[MACE-MPA-0 (machine-learned potential)] Ag2 Cl6 K1 P1 in R3, +3% equibiaxial strain in (0001): mean atomic volume = 32.3 Å^3/atom
[PBEsol] cubic Laves phase EuRh₂, -2.4% equibiaxial strain in (001): mean atomic volume = 17.3 Å^3/atom; vs experiment: unstrained EuRh2 (Fd-3m): volume 17.73 Å³/atom (diffraction)
[r2SCAN] In4Al2P5As in P3m1, +1.6% biaxial strain in the (0001) plane: mean atomic volume = 24.9 Å^3/atom
[HSE06] YRh2B2C in I4/mmm, at 10 GPa: mean atomic volume = 11.6 Å^3/atom